Calculated properties

| crystal | space group | system | functional | remark | result | measured |
|---|---|---|---|---|---|---|
| Sr2Pd6Cu | #166 | - | r2SCAN | - | computed band gap 0.0 eV | - |
| CoAgAs | #11 | - | r²SCAN+rVV10 | - | largest atomic moment 0.40 μB; magnetisation 0.06 T; size of the spin polarisation at Fermi level 26 % | - |
| CsTiTe2 | #164 | - | r2SCAN | the magnetic order is undecided | largest atomic moment 0.94 μB; magnetisation 0.09 T; lead of parallel spins over the best other order 0.0 meV per magnetic atom | - |
| Ca2Si3S | #164 | - | r2SCAN | - | formation energy -1.0 eV per atom | - |
| Nb3Cr2In | #2 | - | r2SCAN | - | net magnetic moment 0.0 μB per atom | - |
| Ta3C | P21/m | - | r2SCAN | - | volume 15 Å³ per atom | - |
| NaFe4Sb12 | #123 | - | r2SCAN | - | volume 27 Å³ per atom | - |
| Co3Cu5 | P4/mmm | double counting: fixed, bands: r2scan, kelvin: 600 | r²SCAN+DMFT at 600 K with a fixed double counting | - | magnetic ions' share of the states at the poorer edge of the gap by DMFT, taken as 0 if there is no gap or a wide band sets it 0.00 % | - |
| Pt2IrO6 | #136 | - | r2SCAN | - | density 11.55 g/cm³; cohesive energy 4.65 eV/atom; states at Fermi level 0.136 per eV per atom | - |
| CaPd5C3 | #147 | - | r2SCAN | the magnetic order is undecided | net magnetic moment 0.0 μB per atom | - |
| Cu3Sn2O5 | #1 | - | r²SCAN+rVV10 | - | volume 13 Å³ per atom | - |
| Cr5C2Se | #65 | - | r2SCAN | - | formation energy -0.1 eV per atom | - |
| Pt3Se2 | C2/m | - | r²SCAN+rVV10 | - | formation energy -0.2 eV per atom | - |
| LiZr10CoPd10Pb10 | #21 | - | PBEsol | - | density 10.32 g/cm³; energy above competing phases 54 meV/atom; states at Fermi level 0.27 per eV per atom | - |
| BeB4O6(OH)2 | #4 | - | HSE06 | - | computed band gap 9.0 eV | - |
| zinc titanium nitride | #14 | no spin | r2SCAN | - | volume 11 Å³ per atom | - |
| InAlNbSe5 | #7 | - | r²SCAN+rVV10 | - | volume 26 Å³ per atom | - |
| Mo16Co13Si19 | #38 | - | r2SCAN | - | formation energy -0.4 eV per atom | - |
| Ge2MoS7 | #11 | - | r²SCAN+rVV10 | - | density 3.92 g/cm³; energy above competing phases 170 meV/atom; cohesive energy 3.93 eV/atom; states at Fermi level 0.17 per eV per atom | - |
| magnesium telluride | #223 | compare: structure | PBEsol | - | volume in PBEsol 41.48 Å³ per atom; formation energy in PBEsol -0.726 eV per atom | MgTe (P63mc): volume 33.00 Å³/atom (diffraction); MgTe (wurtzite (B4), P63mc): formation enthalpy -208 kJ/mol (298 K) |
| Sc2Ta3Ir5 | #11 | - | r2SCAN | - | density 16.27 g/cm³; energy above competing phases 19 meV/atom; cohesive energy 7.58 eV/atom; states at Fermi level 0.43 per eV per atom | - |
| Mg3AgSb3 | #4 | - | r²SCAN+rVV10 | - | net magnetic moment 0.0 μB per atom | - |
| AgGeBr3 | #1 | - | r²SCAN+rVV10 | - | bulk modulus 17 GPa | - |
| Be2SiC2 | #186 | - | r²SCANh | - | computed least direct gap 4.91 eV; density 2.79 g/cm³; energy above competing phases 124 meV/atom | - |
| Hf(CO3)2 | Pa-3 | - | r²SCAN+rVV10 | - | formation energy -2.2 eV per atom | - |
| Gd2Ni2O5 | #11 | - | r²SCAN+U | - | magnetisation 0.00 T; lead of parallel spins over the best other order -24 meV per magnetic atom | - |
| CsCu6F18 | #10 | - | r²SCAN+U | - | net magnetic moment 0.0 μB per atom | - |
| Ti3NbC4 | #65 | - | r2SCAN | - | formation energy -0.9 eV per atom | - |
| Mn3Co6Ge2P | #164 | double counting: fixed, kelvin: 600 | r²SCAN+DMFT at 600 K with a fixed double counting, paramagnetic | - | paramagnet's gap by DMFT 0.0 eV; paramagnet's largest lasting local moment along one axis by DMFT 3.34 μB; largest instantaneous local moment along one axis by DMFT 3.54 μB | - |
| CsKFe2VO5(PO4) | #12 | - | r²SCAN+U | - | net magnetic moment 0.0 μB per atom | - |
| hexagonal Bi2Ge2Te5 | - | - | G0W0@HSE06 with spin-orbit coupling | - | inversion energy by G0W0 (negative if inverted) -0.01 eV; margin of the class by G0W0 0.01 eV | - |
| trinickel tetraselenide | #227 | (100) slab | r2SCAN | - | surface energy 0.5 J/m² | - |